HSE06@PBE gives NaLaSn2O6 (space group #123) a calculated band gap of 3.3 eV. hybrid DFT (HSE06) predicts that Cd6S2SeTe3 (space group #156) has a calculated Eg (direct) of 0.865 eV. hybrid DFT (HSE06) gives TlSnSbBr6 (space group P312) (-1.2% biaxial strain in the (0001) plane) an a of 7.396 Å, a length of lattice vector c of 7.454 Å, a mass density of 4.347 g/cm³, a mean nearest-neighbor separation of 2.892 Å, a minimum distance from Sb to its nearest neighbors of 2.810 Å and a distance from Sb to its farthest first-shell neighbor of 2.810 Å. SevenNet-0 (machine-learned potential) predicts that Ti4FeRh (space group #123) has an average volume per atom of 15 A^3/atom. DFT-PBEsol predicts that NiAs-type MgTe (space group P63/mmc) (-1% uniaxial strain along [11-20]) has a calculated Eg (direct) of 2.024 eV. In the lab, unstrained MgTe (F-43m) shows a band gap of 3.5 eV (quoted in the Experimental column of Table 1). r2SCAN+SOC predicts that Mn2CrB6 (space group P6/mmm) has an electronic density of states near the Fermi level (within about 0.2 eV) of 0.317 states/eV per atom, a highest spin moment of any atom of 2.253 μB and a largest magnitude of the atomic orbital moment μL of 0.008 μB. HSE03 predicts that Sr2La2ZnW2O12 (space group #148) (constrained to the Ba2La2ZnW2O12 lattice) has a calculated Eg (direct) of 4.449 eV. BEEF-vdW gives Lu2CuN3 (space group #71) an electronic density of states near the Fermi level (within about 0.2 eV) of 0.438 states/eV per atom. revTPSS gives Pd3InSn2 (space group P6/mmm) (P6/mmm order with 60% unlike pairs) a calculated band gap of 0.0 eV. hybrid DFT (HSE06) predicts that W6AgSe8 (space group R-3) (on the lattice of Cr6AgSe8) has a calculated band gap of 0.0 eV. DFT (r2SCAN) gives cobalt (space group #223) a mass density of 8.960 g/cm³, a mean nearest-neighbor separation of 2.284 Å, an a of 4.437 Å and a mean first-shell distance at the Co site of 2.557 Å. In experiments on Co (α, hexagonal, P63/mmc), the density is 8.9 g/cm³. MACE-MPA-0 (machine-learned potential) gives Pt2Cu3Al5 (space group #123) a ΔEf of -0.5 eV/atom. CAM-B3LYP+SOC gives SrPbCr2O8 (space group #119) (constrained to the SrCaCr2O8 lattice) a calculated band gap of 6.4 eV. DFT (r2SCAN) gives Pt3Ni2Al (space group #65) an electronic density of states near the Fermi level (within about 0.4 eV) of 0.811 states/eV per atom, a spin polarisation near the Fermi level of -59.13 % and a highest spin moment of any atom of 0.966 μB. MS0 gives Re (space group P63/mmc) an electronic density of states near the Fermi level (within about 0.2 eV) of 0.678 states/eV per atom and a mean Fermi velocity ⟨vF⟩ of 5.551 10⁵ m/s. DFT (r2SCAN) predicts that CaAuAg3 (space group #107) has a ΔEf of -0.3 eV/atom. WC predicts that NbRuCo2 (space group I4/mmm) has an electronic density of states near the Fermi level (within about 0.2 eV) of 0.827 states/eV per atom and a mean Fermi velocity ⟨vF⟩ of 3.119 10⁵ m/s. DFT-PBEsol gives Ru3Ir2Co2 (space group #166) a magnetic moment of 0.4 μB per atom. DFT-PBEsol predicts that ZrNb2VN4 (space group P2/m) (spins ferromagnetic) has an electronic density of states near the Fermi level (within about 0.4 eV) of 0.570 states/eV per atom, a spin polarisation near the Fermi level of 15.56 % and a highest spin moment of any atom of 0.603 μB. PET-OMat-S (machine-learned potential) gives Cd7S5SeTe (space group #160) (remark: without LO-TO splitting) a highest phonon wavenumber at q = 0 (without LO–TO splitting) of 277 1/cm. DFT (r2SCAN) predicts that TiWInC (space group #186) has a mass density of 10.21 g/cm³, a mean nearest-neighbor separation of 2.326 Å, an a of 3.093 Å, a length of lattice vector c of 14.07 Å and a ⟨d⟩ from the W site to its 3 NNs of 2.129 Å. HSE06+BSE gives SrPbZr3O8 (space group #8) a lowest direct exciton binding energy of 0.577 eV, a first bright exciton energy EX of 4.340 eV and a refractive index n at 589 nm with electron-hole interaction of 2.217. AM05 predicts that LiScPb2O6 (space group #146) has a calculated band gap of 1.2 eV. TASK predicts that HfTi2MoC2N2 (space group #5) (ordered, space group C2) has an electronic density of states near the Fermi level (within about 0.4 eV) of 0.323 states/eV per atom. DFT-PBEsol predicts that CoPd3Pt3 (space group #160) (magnetic ordering: ferromagnetic) has an electronic density of states near the Fermi level (within about 0.4 eV) of 1.406 states/eV per atom, a spin polarisation near the Fermi level of -14.13 % and a highest spin moment of any atom of 2.000 μB. hybrid DFT (HSE06) predicts that Cs2PbTe2 (space group #72) has a calculated Eg (direct) of 2.111 eV. r2SCAN+D3(BJ) gives AuS2TaO7 (space group #63) a mass density of 6.128 g/cm³, a mean nearest-neighbor separation of 1.689 Å, an a of 10.49 Å, a lattice parameter b of 7.987 Å, a length of lattice vector c of 7.165 Å and a ⟨d⟩ from the Au site to its 4 NNs of 2.428 Å. DFT-PBEsol gives Ta11W (space group Cmmm) (+1.5% biaxial strain in the (001) plane) a calculated band gap of 0.0 eV. MS0 gives BaRhSbO6 (space group #163) a magnetic moment of 0.2 μB per atom. DFT (r2SCAN) predicts that Ca2NiN2 (space group #12) has a minimum distance from Ni to its nearest neighbors of 1.819 Å and a distance from Ni to its farthest first-shell neighbor of 1.897 Å. PET-OMAD-S (machine-learned potential) gives In4GaScAs6 (space group #25) a ΔEf of -0.3 eV/atom. PET-OMat-S (machine-learned potential) predicts that Ag7Cu (space group R-3m) has a ΔEf of 0.0 eV/atom.